Calculated properties

Q: What does GGA-PBEsol give for FeNiCdPb (P4mm)?
A: The magnetic moment is 0.65 Bohr magnetons per atom.

Task: estimate the GGA-PBEsol result for In2Ga3AlSb6 (Pmm2).
Answer: volume 30.7 Å³/atom

Q: What does GGA-PBE give for CHfN2Zr2 (I4mm, No. 107) ((001) plane strained biaxially by +2.4%)?
A: The relative change in the (001) interplanar spacing is -1.061 %.

Task: estimate the GLLB-SC result for HfO6Pb2Ti (R3m, No. 160) ((11-20) plane strained biaxially by +1%).
Answer: conduction-band effective mass 1.36 m₀

Task: estimate the WC result for AlGeY (Cmcm, No. 63).
Answer: N(E) within ~0.2 eV of EF 0.263 states/eV per atom

Task: estimate the GGA-PBEsol result for HfTi3O8 (Cmmm) (on the lattice of GeTi3O8).
Answer: average nearest-neighbor distance 1.922 Å and average distance from the Hf site to its 6 nearest neighbors 2.015 Å

Q: What does GGA-PBEsol give for BrCl4Na5 (R-3m, No. 166) ((0001) plane strained biaxially by -2.25%)?
A: The static dielectric constant is 5.7.

Q: What does PET-OMat-S (machine-learned potential) give for zinc-blende CdSe?
A: The volume is 29.9 Å³/atom.
Experiment gives CdSe (P63mc) a volume of 28.05 Å³/atom (diffraction).

Q: What does LDA give for a sheet of Ga2TeSe (+1% uniaxial strain in its plane, at right angles to a shortest lattice vector) (remark: doubtful)?
A: The ionization energy is 5.74 eV.

Task: estimate the GGA-PBEsol result for GeN2Zn (P2_1/c, No. 14) (remark: doubtful: it includes the strain energy of another functional's geometry).
Answer: relative energy vs. the R3m polymorph -107.5 meV atom⁻¹

Task: estimate the PET-MAD-S 1.6+D3(BJ) (machine-learned potential) result for D019 Ti3Ga (P63/mmc).
Answer: volume 15.9 Å³/atom
As measured, it has a volume of 16.54 Å³/atom (diffraction).

Q: What does LDA give for Ta2NbN3 (P-62m)?
A: The calculated band gap is 0.00 eV.

Task: estimate the vdW-DF-cx result for GePb (F-43m, No. 216).
Answer: N(E) within ~0.2 eV of EF 0.176 states/eV per atom, mean carrier speed at the Fermi energy 7.970 10⁵ m/s, modulus of rigidity (Hill average) 16.64 GPa, Young's modulus (Voigt–Reuss–Hill average) 43.69 GPa, single-crystal elastic constant C11 55.38 GPa and single-crystal elastic constant C44 20.33 GPa

Task: estimate the LDA result for MnP-type NiSi (Pnma, No. 62).
Answer: volume 11.5 Å³/atom
Experiment gives it a volume of 12.10 Å³/atom (diffraction).

Task: estimate the LDA result for PbFe2O4 (Cc).
Answer: maximum atom-resolved spin moment 3.694 μ_B

Task: estimate the LDA result for BiNaSe2 (P4/mmm, No. 123) (in the unit cell of NaBiS2).
Answer: calculated band gap 0.00 eV